DFT results

MACE-MPA-0 (machine-learned potential) gives MgScGaO4 (Imma) an average volume per atom of 11.5 A^3/atom.
DFT (PBE) predicts that gamma-cuprous bromide (F-43m) (+2% biaxial strain in the (111) plane) has a calculated energy band gap of 0.37 eV. When unstrained CuBr (cubic, F-43m) is measured, the band gap is 2.94 eV (293 K).
Tersoff (force field) gives beryllia (BeO) (P4<sub>2</sub>/mnm) (-2% biaxial strain in the (001) plane) an average volume per atom of 7.7 A^3/atom. As measured, unstrained BeO (P42/mnm) has a volume of 6.97 Å³/atom (diffraction).
HSE06 hybrid DFT predicts that VTiNbO<sub>6</sub> (Cm) (+3% biaxial strain in the (001) plane) has a magnetic moment of 0.22 Bohr magnetons per atom.
GW (G0W0@LDA) gives hexagonal diamond silicon (P6<sub>3</sub>/mmc) (+4.5% biaxial strain in the (0001) plane, other dimensions held) a calculated minimum direct energy gap of 0.880 eV. As measured, unstrained Si (Fd-3m) has a smallest direct gap of 3.4 eV (298 K, at Γ).
DFT (PBEsol) predicts that L11 PtCu (+0.5% biaxial strain in the (0001) plane) has an average volume per atom of 13.5 A^3/atom.
SevenNet-l3i5 (machine-learned potential) gives CdZn<sub>2</sub>In<sub>2</sub>O<sub>6</sub> (R3m) (-0.8% biaxial strain in the (11-20) plane) a total energy per atom referenced to zero strain of 0.875 meV per atom and an average in-plane normal stress (+ tensile, − compressive) of -1.244 GPa.
rev-vdW-DF2 predicts that WReTe4 (P-6m2) has a lattice parameter along the a axis of 3.592 Å, a c lattice constant of 13.76 Å, a theoretical density of 9.510 g/cm^3 and an avg. NN distance r<sub>NN</sub> of 2.721 Å.
GW (G0W0@PBE) gives YBiH<sub>2</sub>O<sub>4</sub> (Pm) a calculated energy band gap of 3.82 eV.
MACE-MPA-0 (machine-learned potential) predicts that NbWMo3 (Fmm2) (+1% biaxial strain in the (001) plane) has a total energy per atom referenced to zero strain of 4.218 meV per atom and an average in-plane normal stress (+ tensile, − compressive) of 4.087 GPa.
GFN1-xTB (tight binding) gives ordered Hf<sub>0.25</sub>Ti<sub>0.75</sub>O<sub>2</sub> (C2/m) (+3.6% shear strain between [001] and [010]) a calculated energy band gap of 1.39 eV.
DFT (PBEsol) gives Zn<sub>4</sub>S<sub>3</sub>O (Cm) (+1.2% biaxial strain in the (010) plane) a maximum first-shell O–neighbour separation r<sub>max</sub> of 2.116 Å and a strain along the (010) plane normal of -1.044 %.
DFT (PBEsol) gives TiNbGe<sub>2</sub>Si<sub>2</sub> (C2) (+1.6% biaxial strain in the (100) plane, other dimensions held) a density of states N(E) averaged over approximately E<sub>F</sub> ± 0.2 eV of 0.317 states/eV per atom.
DFT (PBE) predicts that AlB<sub>2</sub>N<sub>3</sub> (Cmc2<sub>1</sub>) (-0.8% biaxial strain in the (010) plane) has a CBM effective mass of 0.87 m_0.
DFT (PBE) predicts that aluminium niobate (AlNbO<sub>4</sub>) (P2<sub>1</sub>) has a formation energy per atom of -2.67 eV atom⁻¹.
SevenNet-l3i5 (machine-learned potential) predicts that Co<sub>3</sub>RuGeSi<sub>3</sub> (R3) (remark: without LO-TO splitting) has an ω<sub>max</sub>(Γ) of 399 cm^-1.
PBE0 gives bismuth chromite (BiCrO<sub>3</sub>) (R32) (-2% uniaxial strain along [0001]) a calculated energy band gap of 2.85 eV. As measured, unstrained BiCrO3 (C2/c) has a band gap of 2.7 eV (approximate value).
PET-MAD-S 1.6 (machine-learned potential) gives MgScS<sub>2</sub>I (I-4m2) (+0.75% biaxial strain in the (001) plane) an average volume per atom of 27.0 A^3/atom.
DFT (PBEsol) gives RuBi<sub>2</sub> (Pnnm) an average volume per atom of 23.5 A^3/atom.
r2SCAN meta-GGA gives gallium(III) phosphide (GaP) (-2% uniaxial strain along [110]) a calculated minimum direct energy gap of 2.303 eV. Experimentally, unstrained GaP (F-43m) has a smallest direct gap of 2.9 eV (300 K).
PBE+D3(BJ) gives rock-salt LaS (Fm-3m) an average volume per atom of 24.6 A^3/atom. Experiment gives LaS (Fm-3m) a volume of 25.08 Å³/atom (diffraction).
PBE+D3(BJ) gives ordered K<sub>0.25</sub>Li<sub>1.75</sub>O (P-43m) a calculated minimum direct energy gap of 4.263 eV.
PET-OMat-S (machine-learned potential) gives Pt<sub>3</sub>Ga<sub>2</sub>Sb<sub>2</sub> (C2/m) a polycrystalline shear modulus in the Voigt-Reuss-Hill approximation of 28.19 GPa and a VRH-averaged elastic modulus E of 77.81 GPa.
optB88-vdW predicts that WMoSe<sub>2</sub>Te<sub>2</sub> (P3m1) (remark: without LO-TO splitting) has an ω<sub>max</sub>(Γ) of 305 cm^-1.